Simulation summary

| Formula | Symmetry | Case | experiment | Functional | Remark | Result |
|---|---|---|---|---|---|---|
| Na6Cl5Br | Cmmm | -1.5% (010) biaxial strain, out-of-plane dimension fixed | - | PBE | without LO-TO splitting | highest zone-center phonon 214 cm⁻¹ |
| YScInN3 | Imm2 | - | - | r2SCAN | - | volume 12.9 Å³ per atom |
| SnGe2 | C2/m | under biaxial strain of +2% in the (001) plane | - | PBEsol | - | longest distance from Sn to its first shell of neighbours 2.850 Å; strain normal to the (001) plane -1.433 % |
| L12 Pt3In | Pm-3m | - | a = 3.992 Å (L1_2), density 18.33 g/cm³ (yixunite) | PBEsol | - | lattice constant a 3.992 Å; density 18.27 g/cm³; mean distance to the nearest neighbour 2.823 Å; shortest distance from In to its first shell of neighbours 2.823 Å; longest distance from In to its first shell of neighbours 2.823 Å |
| GaSc3O6 | R-3 | - | - | r2SCAN | - | lowest optical phonon at the zone centre (negative if imaginary) 173.7 cm⁻¹; mean electronic relative permittivity 4.168; long-wavelength refractive index (mean over directions) 2.042; birefringence (extraordinary less ordinary index) -0.098 |
| Li2AgAl | F-43m | - | - | LAK | - | density of states within about 0.2 eV of the Fermi level 0.312 states/eV per atom; mean Fermi velocity 10.49 10⁵ m/s |
| Mn2FeNi | P4/mmm | - | - | PBE | - | density of states within about 0.2 eV of the Fermi level 0.910 states/eV per atom; spin polarisation near the Fermi level 36.89 %; largest spin moment on one atom 3.505 μB |
| epsilon-InSe | - | - | band gap 1.31 eV (4 K, near-band-edge photoluminescence peak) | HSE06@PBE | - | computed band gap 0.89 eV |